At the DFT (LDA) level, Na<sub>3</sub>InO<sub>2</sub> (Pmmm, no. 47) shows an enthalpy of formation of -1.08 eV per atom.
At the revPBE level, YAlN2 (R-3m) shows an enthalpy of formation of -1.07 eV per atom.
According to DFT (PBE), NiAs-type TiAs has an enthalpy of formation of -0.91 eV per atom.
According to DFT (PBE), Ca<sub>2</sub>NF (P-3m1, no. 164) has an enthalpy of formation of -1.97 eV per atom.
According to DFT (PBE), AlInMn<sub>4</sub>C<sub>2</sub> (P-6m2, no. 187) has an enthalpy of formation of -0.08 eV per atom.
At the DFT (PBE) level, ZrWS<sub>4</sub> (I-4, no. 82) shows an enthalpy of formation of -0.59 eV per atom.
At the DFT (PBE) level, NbTaCN (R3m, no. 160) shows an enthalpy of formation of -0.84 eV per atom.
At the PBE+U level, Nb<sub>2</sub>Mn<sub>2</sub>Mg<sub>2</sub>O<sub>9</sub> (P-3c1, no. 165) shows an enthalpy of formation of -2.83 eV per atom.
At the DFT (PBEsol) level, Ti<sub>4</sub>FeMgO<sub>8</sub> (F-43m, no. 216) (remark: doubtful) shows an enthalpy of formation of -2.71 eV per atom.
At the DFT (PBE) level, GaIn7N8 (Pmm2) (remark: doubtful: it includes the strain energy of another functional's geometry) shows an enthalpy of formation of 0.07 eV per atom.
According to MACE-MPA-0 (machine-learned potential), CoAg (P2/m) has an enthalpy of formation of 0.43 eV per atom.
According to MACE-MPA-0 (machine-learned potential), HgCd<sub>3</sub>O<sub>4</sub> (C2/m, no. 12) has an enthalpy of formation of -0.93 eV per atom.
According to DFT (PBEsol), TiLa<sub>2</sub>ZnO<sub>6</sub> (R-3, no. 148) has an enthalpy of formation of -3.09 eV per atom.
According to DFT (PBE), Al<sub>2</sub>Cu<sub>3</sub>Ag<sub>3</sub> (Pm, no. 6) (remark: doubtful: it includes the strain energy of another functional's geometry) has an enthalpy of formation of -0.03 eV per atom.
At the DFT (PBE) level, HfNbO4 (P21/m, #11) (remark: doubtful: it includes the strain energy of another functional's geometry) shows an enthalpy of formation of -2.95 eV per atom.
In experiments on NaHF2 (R-3m), the formation enthalpy is -920.5 kJ/mol (298.15 K, evaluated thermochemical table). According to DFT (PBEsol), NaHF<sub>2</sub> (R-3m, no. 166) has an enthalpy of formation of -2.29 eV per atom.